First-principles data

crystal; space group; system; method; result; experiment
rhombohedral Pb4S3Se; R-3m; neutral missing Pb atom (next to 6 S), supercell size: 32 atoms; r²SCAN+rVV10; "calculated widest gap near the Fermi level 0.620 eV; calculated gap between filled and empty levels 0.000 eV"; -
Ga3Al5P4As4; R3m; -; hybrid DFT (HSE06); "calculated widest gap near the Fermi level 1.748 eV; calculated gap between filled and empty levels 1.748 eV"; -
trigonal Sn5S6Se4; P3m1; neutral missing S atom (site 2 of 6), supercell size: 45 atoms; r²SCAN+D3(BJ); "calculated widest gap near the Fermi level 0.809 eV; calculated gap between filled and empty levels 0.809 eV"; undoped SnS1.2Se0.8 (alloy, P-3m1): optical gap 1.71 eV (300 K, piezoreflectance)
monoclinic Mg2GeSiO6; P21/c; -; DD-RSH-CAM; "calculated widest gap near the Fermi level 8.109 eV; calculated gap between filled and empty levels 8.109 eV"; -
monoclinic InAl7N8; Pm; -; hybrid DFT (HSE06); "calculated widest gap near the Fermi level 3.945 eV; calculated gap between filled and empty levels 3.945 eV"; -
HPbSeBr; C2/m; Te substituting for Br, 1 in 6; DD-RSH-CAM; "calculated widest gap near the Fermi level 1.721 eV; calculated gap between filled and empty levels 0.000 eV; net spin moment of the cell 1 μB; largest spin moment on one atom 0.407 μB"; -
rhombohedral BaCoF6; R-3m; -; HISS; "calculated widest gap near the Fermi level 3.558 eV; calculated gap between filled and empty levels 3.558 eV; largest spin moment on one atom 3.685 μB"; -
monoclinic Li2In2STe3; C2; substitutional Ge on the In site, on 1 of 8 sublattice sites; DFT-PBEsol; "calculated widest gap near the Fermi level 0.554 eV; calculated gap between filled and empty levels 0.000 eV"; -
monoclinic Zn2SiF8; C2/m; substitutional Cl on the F site (2-fold site), on 1 of 24 sublattice sites; DD-RSH-CAM; "calculated widest gap near the Fermi level 9.493 eV; calculated gap between filled and empty levels 9.493 eV"; -
monoclinic ScTaO4; P2/m; neutral missing Sc atom, supercell size: 24 atoms; HSE06+D3(BJ); "calculated widest gap near the Fermi level 3.183 eV; calculated gap between filled and empty levels 0.000 eV; net spin moment of the cell 3 μB; largest spin moment on one atom 0.420 μB"; -
zinc-blende InAs; F-43m; substitutional B on the In site, with 6.25% boron; r²SCANh; "calculated widest gap near the Fermi level 0.597 eV; calculated gap between filled and empty levels 0.597 eV"; undoped InAs (zinc blende, F-43m): band gap 0.36 eV
Ca2VMnO7; Cm; neutral O vacancy (site 3 of 5), 33-atom cell; DSH; "calculated widest gap near the Fermi level 4.671 eV; calculated gap between filled and empty levels 4.671 eV; net spin moment of the cell 8 μB; largest spin moment on one atom 2.823 μB"; -
BeCu2SiSe4; I-42m; As substituting for Se, 25% As; hybrid DFT (HSE06); "calculated widest gap near the Fermi level 0.787 eV; calculated gap between filled and empty levels 0.000 eV"; -
trigonal WMoSe2Te2; P-3m1; substitutional As on the Te site (site 2 of 2), on 1 of 16 sublattice sites; HSE06+D3(BJ); "calculated widest gap near the Fermi level 0.765 eV; calculated gap between filled and empty levels 0.000 eV"; -
orthorhombic K2PdF3Cl; Amm2; substitutional Cu on the Pd site, on 1 of 4 sublattice sites; hybrid DFT (HSE06); "calculated widest gap near the Fermi level 3.602 eV; calculated gap between filled and empty levels 3.602 eV; net spin moment of the cell 1 μB; largest spin moment on one atom 0.761 μB"; -
wolframite-type ScNbO4; P2/c; substitutional Zn on the Sc site, on 1 of 8 sublattice sites; hybrid DFT (HSE06); "calculated widest gap near the Fermi level 4.752 eV; calculated gap between filled and empty levels 0.153 eV; net spin moment of the cell 1 μB; largest spin moment on one atom 0.161 μB"; undoped ScNbO4 (monoclinic wolframite-type, P2/c): band gap 4.8 eV (powder, UV-vis diffuse reflectance)
monoclinic Pt4S3Se4Te; Cm; -; hybrid DFT (HSE06); "calculated widest gap near the Fermi level 0.276 eV; calculated gap between filled and empty levels 0.276 eV"; -
rhombohedral Na2ScAgF6; R3; neutral Ag on the Na site (site 1 of 2), supercell size: 30 atoms; DFT-PBEsol; "calculated widest gap near the Fermi level 2.463 eV; calculated gap between filled and empty levels 2.463 eV"; -
SrScCuTe3; Cmcm; neutral Cu vacancy, 36-atom cell; r²SCAN+SOC; "calculated widest gap near the Fermi level 0.361 eV; calculated gap between filled and empty levels 0.000 eV"; -
rhombohedral Mg3Zn4O7; R3; -; DFT (r2SCAN); "calculated widest gap near the Fermi level 2.292 eV; calculated gap between filled and empty levels 2.292 eV"; -
monoclinic SnTiF6; C2/c; neutral Sn on the Ti site, supercell size: 48 atoms; DFT-PBEsol; "calculated widest gap near the Fermi level 2.841 eV; calculated gap between filled and empty levels 2.841 eV"; -
trigonal Na2SnF6; P-31m; substitutional O on the F site, on 1 of 36 sublattice sites; HISS; "calculated widest gap near the Fermi level 5.656 eV; calculated gap between filled and empty levels 5.656 eV; net spin moment of the cell 1 μB; largest spin moment on one atom 0.872 μB"; -
Ca2ZrSnN4; P2/m; neutral Ca vacancy (site 1 of 2), 32-atom cell; hybrid DFT (HSE06); "calculated widest gap near the Fermi level 1.457 eV; calculated gap between filled and empty levels 0.155 eV; net spin moment of the cell 2 μB; largest spin moment on one atom 0.398 μB"; -
monoclinic In2AlAs3; P21; substitutional Fe on the Al site, on 1 of 4 sublattice sites; hybrid DFT (HSE06); "calculated widest gap near the Fermi level 0.863 eV; calculated gap between filled and empty levels 0.863 eV; net spin moment of the cell 5 μB; largest spin moment on one atom 3.799 μB"; -